{"compound": "AgCuMn2As2", "space_group": "Pm", "system": "-0.75% uniaxial strain along [100]", "method": "DFT-PBE", "total magnetic moment per atom [Bohr magnetons per atom]": 0.00}
{"compound": "PbCdS2", "space_group": "#8", "method": "r2SCAN+rVV10", "remark": "doubtful: it includes the strain energy of another functional's geometry", "formation enthalpy [eV atom⁻¹]": -0.64}
{"compound": "Mg2ZnO3", "space_group": "#164", "method": "DFT (r2SCAN)", "static dielectric constant": 13.5}
{"compound": "Sr2HfRuO6", "space_group": "#87", "system": "biaxial ε∥ = -2%, (100) plane", "method": "MACE-MPA-0 (machine-learned potential)", "strain energy [meV/atom]": 9.023, "direction-averaged in-plane stress σip (positive for tension) [GPa]": -5.556}
{"compound": "ordered Hg2Sn0.5Ge0.5Se4", "space_group": "#5", "system": "+3.6% uniaxial deformation along [010], cell otherwise fixed", "method": "HSE06@PBE", "calculated minimum direct band gap [eV]": 0.993}
{"compound": "titanium monosilicide", "space_group": "#65", "method": "DFT-PBE", "DOS near EF (about ±0.2 eV) [states/eV per atom]": 0.591}
{"compound": "HgTe", "space_group": "F-43m", "method": "DFT (r2SCAN)", "remark": "without LO-TO splitting", "highest Γ-point phonon frequency [cm⁻¹]": 101, "observed": "HgTe (zinc blende, F-43m): highest zone-centre phonon 116 cm⁻¹ (film, 1.5 K, resonant Raman scattering)"}
{"compound": "SrTi2HfO6", "space_group": "#155", "method": "DFT (LDA)", "total magnetic moment per atom [Bohr magnetons per atom]": 0.04}